Computed values

Crystal	Symmetry	System	Functional	Remark	Result	experiment
Ta2Nb2Mo2C3	C2/m	+1.5% biaxial strain in the (001) plane	DFT-PBEsol	-	lattice constant a 11.23 Å; lattice constant b 3.128 Å; lattice constant c 7.098 Å; density 10.61 g/cm³; mean distance to the nearest neighbour 2.139 Å; shortest distance from Mo to its first shell of neighbours 2.131 Å	-
Ba2CaO6W	I4/m	under biaxial strain of +1.2% in the (110) plane	GLLB-SC	doubtful	mean electron effective mass 1.26 m_e	-
GaInO4Zn	R3m	uniaxial strain ε = -2.4% along [0001]	BLYP	-	hole mass (harmonic mean over directions) 1.924 m_e; energy relative to the unstrained cell 3.537 meV/atom; uniaxial stress, positive in tension -3.649 GPa	-
InTe	-	sheet, in the InSe lattice	DFT-PBEsol	-	lowest optical phonon at the zone centre (negative if imaginary) 30.24 cm⁻¹	-
MgIrP2	R3m	-	SCAN	-	density of states within about 0.2 eV of the Fermi level 0.461 states/eV per atom; mean Fermi velocity 5.139 10⁵ m/s	-
Ge4Ni3PtRu3	P3m1	under biaxial strain of -1.5% in the (0001) plane	RPBE	-	density of states within about 0.4 eV of the Fermi level 0.708 states/eV per atom	-
Heusler Ag2LiSn	Fm-3m	-	DFT-PBE	-	elastic constant C44 37.28 GPa; Poisson's ratio (Hill average) 0.372	-
Ru3AuAlB7	Pm	-	PET-MAD-S 1.6 (machine-learned potential)	-	bulk modulus 126 GPa	-
AlP	P63mc	in the AlAs lattice	DFT (LDA)	-	mean distance to the nearest neighbour 2.436 Å; mean distance from the P site to its 4 nearest neighbours 2.440 Å	-
NiTi2	Fd-3m	-	DFT-PBEsol	-	lattice constant a 11.14 Å; density 5.931 g/cm³; mean distance to the nearest neighbour 2.504 Å; shortest distance from Ti to its first shell of neighbours 2.448 Å; longest distance from Ti to its first shell of neighbours 2.955 Å	a = 11.278 Å
AsMg3P	Cmme	-	MACE-MPA-0 (machine-learned potential)	-	bulk modulus 53 GPa	-
CdHgSe2	R3m	-	MACE-MPA-0 (machine-learned potential)	-	shear modulus (Hill average) 12.82 GPa; Young's modulus (Hill average) 34.64 GPa; energy relative to the P3m1 structure -0.12 meV/atom; Poisson's ratio (Hill average) 0.351; longitudinal speed of sound in a polycrystal 2.962 km/s; transverse speed of sound in a polycrystal 1.419 km/s	-
PbFCl-type BrFSr	-	uniaxial strain ε = -1% along [110]	DFT-PBE	-	mean electron effective mass 0.33 m_e	-
K2TaNbO6	P4/mmm	-0.5% biaxial strain in the (110) plane	DFT-PBE	-	calculated band gap 1.63 eV	unstrained KTa0.5Nb0.5O3 (alloy): band gap = 3.6 eV
GaAl	R-3m	-	PET-OMat-S (machine-learned potential)	-	volume 17.5 Å³/atom	-
SnSeTe	-	sheet	DFT-PBE	doubtful	work function 5.15 eV	-
Cu2O	Pn-3m	-	DFT-PBE	-	calculated smallest direct gap 0.364 eV	band gap = 2.17 eV (cubic, 298 K)
marcasite-type FeP2	-	under biaxial strain of +3% in the (001) plane	DFT-PBEsol	-	lowest optical phonon at the zone centre (negative if imaginary) 200.2 cm⁻¹	-
Au8S	F-43m	P = 2 GPa	DFT-PBEsol	-	volume 18.7 Å³/atom	-
Mn3O4	F-43m	-	DFT-PBE	-	volume 11.1 Å³/atom	Mn3O4 (I41/amd): volume = 11.25 Å³/atom (295 K, diffraction)
AlGeY	I41md	-	DFT-PBE	doubtful	density of states within about 0.2 eV of the Fermi level 0.138 states/eV per atom	-
hcp Y	-	-	DFT-r2SCAN	-	volume 33.5 Å³/atom	volume = 33.01 Å³/atom (diffraction)
CdCr2S4 thiospinel	-	+1% (001) biaxial strain, out-of-plane dimension fixed	DFT-r2SCAN	-	lowest optical phonon at the zone centre (negative if imaginary) 93.24 cm⁻¹	-
InNbV2	Ama2	under biaxial strain of -1.5% in the (001) plane	DFT-PBE	-	volume 16.5 Å³/atom	-